ordered Mo0.5W0.5Te2 [P-6m2, no. 187] by DFT-PBE -> theoretical smallest direct gap 0.926 eV
LuOF [R-3m, no. 166] by HSE03 -> theoretical smallest direct gap 6.787 eV
SiO2 [P6222, no. 180] by hybrid DFT (HSE06) -> theoretical smallest direct gap 7.472 eV; vs expt.: SiO2 (P42/mnm): optical gap = 8.75 eV (single crystal, 290 K, optical absorption threshold)
ordered Sc0.5Ga0.5N [P3m1, no. 156], fixed ScAlN2 cell by hybrid DFT (HSE06) -> theoretical smallest direct gap 3.731 eV
GeSiO4 [C2221], +1% uniaxial strain along [001] by HSE06@PBE -> theoretical smallest direct gap 6.144 eV
GaAl2NP2 [I-4m2, no. 119], fixed InAl2NP2 cell by hybrid DFT (HSE06) -> theoretical smallest direct gap 1.050 eV
YScSi2O7 [C2, no. 5] by hybrid DFT (HSE06) -> theoretical smallest direct gap 6.835 eV
Na2O [Fm-3m], +2.4% uniaxial strain along [111] by DFT (LDA) -> theoretical smallest direct gap 2.130 eV